DFT results

rhombohedral Al2 N7 Sc5 (R-3m), (0001)-plane biaxial strain: +1.5% | GGA-PBE | volume per atom 11 Å³ per atom
alpha-Ti3C2Si | LDA | volume per atom 11 Å³ per atom; vs experiment: volume 11.96 Å³/atom (diffraction)